## Pb4Ti3TeO13 [R3m]
r2SCANh results
volume per atom: 13.1 Å³/atom

## FeTi<sub>5</sub>Nb<sub>18</sub>O<sub>36</sub> [P3]
r2SCAN+U results
volume per atom: 13.1 Å³/atom

## Fe8Co2Ge [C2/m]
r²SCAN results
volume per atom: 11.6 Å³/atom

## Ba<sub>3</sub>LaO<sub>4</sub> [C2/m]
r²SCAN results
volume per atom: 20.2 Å³/atom

## La<sub>2</sub>O<sub>2</sub>(CO<sub>3</sub>) [C2/c]
r²SCAN results
volume per atom: 14.4 Å³/atom

## NiPt3Si4 [P21/m]
r²SCAN results
volume per atom: 14.3 Å³/atom

## TmFe4Si2 [Pnnm, no. 58], spin-paired calculation
r²SCAN results
volume per atom: 12.7 Å³/atom

## TiNiSb [F-43m]
r2SCAN+rVV10 results
volume per atom: 17.0 Å³/atom
experiment: volume = 16.92 Å³/atom (diffraction)

## cubic Sc<sub>2</sub>O<sub>3</sub>
PBE0 results
volume per atom: 11.8 Å³/atom
experiment: volume = 11.96 Å³/atom (diffraction)

## TiV<sub>2</sub>O<sub>6</sub> [Cm]
r2SCAN+U results
volume per atom: 10.9 Å³/atom

## KGeTaO<sub>5</sub> [C2/c]
HSE06 results
volume per atom: 13.8 Å³/atom
experiment: KGeTaO5 (Pna21): volume = 15.31 Å³/atom (diffraction)

## ScTe<sub>2</sub> [P-3m1]
vdW-DF3-opt2 results
volume per atom: 29.2 Å³/atom